Formula  Symmetry  System  Theory  Remark  Calculated band gap [eV]  lab value
cubic Ca2Nb2O7 (calcium pyroniobate)  #227  +1% isotropic strain within the (110) plane  GGA-PBE  -  1.66  unstrained Ca2Nb2O7 (phase not stated): band gap = 4.3 eV (powder)
tetragonal Fe2NiRu  #123  5 GPa  GGA-PBE  -  0.00  -
rhombohedral Al2As5Ga3  #160  -  r2SCAN meta-GGA  -  1.34  Al0.40Ga0.60As (alloy, F-43m): band gap = 1.92 eV (film, 296 K, band-edge photoluminescence peak energy, composition by AES)
InGa  Aem2  +1.2% uniaxial strain along [001]  DFT-LDA  -  0.00  -
InTe  R3m  -  HSE06@PBE  -  0.71  InTe (tetragonal TlSe-type, I4/mcm): band gap = 0.4 eV (77 K, scanning tunnelling spectroscopy)
hexagonal AgAl2Cu  #187  +3% isotropic strain within the (10-10) plane  GGA-PBEsol  -  0.00  -
orthorhombic Bi2FeO6Ru  #25  biaxially strained by +1% in the (100) plane, cell otherwise fixed  rev-vdW-DF2  doubtful  0.00  -
monoclinic Ir2LiNaO4  #10  +2.4% isotropic strain within the (010) plane  HSE06@PBE  -  2.75  -
monoclinic O5SSn2  #12  constrained to the Pb2SO5 lattice  HSE06@PBE  -  3.82  -
trigonal Ag5Al5Cu2  #156  shear strain of +4.5% between the [1-100] and [11-20] directions  TPSS  -  0.00  -
WTe2 (tungsten ditelluride)  -  2D sheet  PBE0@PBE  -  2.10  -
HfTiFe2H2  Amm2  +1.6% biaxial strain in the (001) plane  GGA-PBE  -  0.00  -
rhombohedral NbPS2Sc  #160  -1.5% isotropic strain within the (0001) plane  PBE+D3(BJ)  -  0.00  -
tetragonal Al2LaO6Y  #121  ε_[001] = -3%, uniaxial  HSE06 hybrid DFT  -  5.40  -
Sc2Ge2Te5  P3m1  P3m1 order with 29% unlike pairs  DFT-LDA  -  0.00  -
SnF2Br2  Cmmm  -2.4% biaxial strain in the (010) plane  rVV10  -  0.85  -
rhombohedral AlIn6P3Sb4  #160  1.5 GPa  r2SCAN meta-GGA  -  0.00  -
Au2Ag3In5Bi2  Cm  -  optB88-vdW  -  0.00  -
orthorhombic AlGaN4Sc2  #25  -  GGA-PBEsol  -  1.33  -
tetragonal O8SnTiZr2  #121  -  HSE06 hybrid DFT  -  3.64  -
tetragonal HgMgSe2  #115  constrained to the CdHgSe2 lattice  PBE0  -  1.89  -
orthorhombic As2B3GaN2  #44  -  r²SCAN+rVV10  -  0.43  -
bulk Janus 3R-MoSSe  -  -  HSE06@PBE  -  1.10  MoSSe (Janus 1H monolayer, P3m1): optical gap = 1.75 eV (monolayer, 77 K, photoluminescence)
GaAl4Sb5  Cm  +2.4% biaxial strain in the (100) plane  GGA-PBE  -  0.49  Al0.8Ga0.2Sb (alloy, F-43m): band gap = 1.49 eV (300 K, cast ingot, p-type 8.6e17 to 2.8e18 cm-3, optical)